Simulation summary

r2SCAN+D3(BJ) run on PbSi3C4 (space group Pmm2) finished: cell volume per atom = 11.8 Å³/atom
PBE+D3 run on Sb2Te3 (space group R-3m) finished: cell volume per atom = 32.4 Å³/atom; vs lab value: volume 31.97 Å³/atom (302 K, diffraction)
vdW-DF run on CuNiTe2 (space group R-3m) finished: cell volume per atom = 22.0 Å³/atom
DFT-PBEsol run on SrPdGa3 (space group Cmcm), +3% uniaxial strain along [100] finished: cell volume per atom = 20.1 Å³/atom